Simulation summary

* C15 Mo<sub>2</sub>Hf: DFT-PBEsol volumetric mass density 11.69 g/cm^3, ⟨d<sub>NN</sub>⟩ 2.802 Å, length of lattice vector a 7.495 Å, avg. NN distance at the Mo site (6 neighbors) 2.650 Å; vs measured: a = 7.555 Å (diffraction); Mo2Hf (phase not stated): density = 11.5 g/cm³ (approximate)
* Ni<sub>2</sub>CaAs<sub>2</sub> in #139: SCAN density of electronic states g(E) within roughly 0.2 eV on either side of the Fermi level 0.455 states/eV per atom
* ReSSe in #187, with the lattice vectors of WSSe: DFT (LDA) density of electronic states g(E) within roughly 0.2 eV on either side of the Fermi level 0.886 states/eV per atom, maximum site-projected spin moment 0.001 Bohr magnetons
* Pt<sub>2</sub>ZrSe<sub>6</sub> in #164: r2SCAN+rVV10 density of electronic states g(E) within roughly 0.2 eV on either side of the Fermi level 0.123 states/eV per atom
* NbLaC<sub>2</sub> in #123, with the lattice vectors of ScNbC<sub>2</sub>: DFT-PBE calculated VBM–CBM gap 0.0 eV
* Ta<sub>2</sub>SrBa<sub>3</sub>O<sub>9</sub> in #164: DFT-r2SCAN (remark: doubtful) harmonic mean of the directional hole effective masses 1.658 m_0
* monoclinic HfO<sub>2</sub> in #14, -2.25% isotropic strain within the (001) plane: DFT-r2SCAN half-trace of the in-plane stress tensor (compression negative) -10.41 GPa
* NiAg in R-3m: DFT-PBE magnetic moment per atom 0.1 μB per atom
* B2 AlCo in Pm-3m: r2SCAN+SOC V/N 11 Å3/atom
* Sn<sub>3</sub>N<sub>4</sub> in #220: revPBE+D3(BJ) calculated lowest direct band-gap energy E<sub>dir</sub> 0.563 eV; vs measured: Sn3N4 (Fd-3m): band gap = 1.6 eV (powder, soft X-ray absorption and emission spectroscopy)
* Pd<sub>2</sub>LaGe<sub>2</sub> in #139: DFT-PBE density of electronic states g(E) within roughly 0.2 eV on either side of the Fermi level 0.549 states/eV per atom
* TiPb<sub>3</sub>F<sub>10</sub> in #47: DFT-PBE enthalpy of formation -2.6 eV atom⁻¹
* CdSnO<sub>2</sub> in #39, with the lattice vectors of SnGeO<sub>2</sub>: rev-vdW-DF2 ⟨d<sub>NN</sub>⟩ 2.219 Å, avg. NN distance at the Cd site (2 neighbors) 2.287 Å
* GaLuO<sub>3</sub> in #12: DFT-PBE V/N 13 Å3/atom
* TiSnPb<sub>2</sub>O<sub>6</sub> in #44: LDA+U lowest Γ-point phonon frequency excluding acoustic modes (imaginary reported as negative) -116.6 cm⁻¹
* Ti<sub>2</sub>ScYO<sub>6</sub> in #164: DFT-PBEsol density of electronic states g(E) within roughly 0.2 eV on either side of the Fermi level 0.466 states/eV per atom, degree of spin polarisation around E<sub>F</sub> 55.13 %, maximum site-projected spin moment 0.458 Bohr magnetons